{"formula": "Y5Ge6", "sg": "Cmmm", "case": "Si substituting for Ge (9-fold site), 1 in 18", "xc": "DFT (LDA)", "remark": "doubtful: it includes the strain energy of another functional's geometry", "substitution energy [eV]": 0.14}
{"formula": "monoclinic TaNb6Mo2", "sg": "No. 12", "case": "(100) slab, film 14.6 angstroms in thickness", "xc": "SevenNet-0 (machine-learned potential)", "γ_surf [J/m^2]": 2.72}
{"formula": "tetragonal HfSb2", "sg": "No. 129", "xc": "DFT (PBEsol)", "atomic volume [A^3/atom]": 23.5, "experiment": "HfSb2 (Pnnm): volume 24.00 Å³/atom (diffraction)"}
{"formula": "Ca4Mg4SiGe3", "sg": "I4mm", "xc": "DFT (LDA)", "remark": "doubtful: it includes the strain energy of another functional's geometry", "formation energy referenced to the P4/nmm phases of CaMgGe and CaMgSi [meV per atom]": 0.023}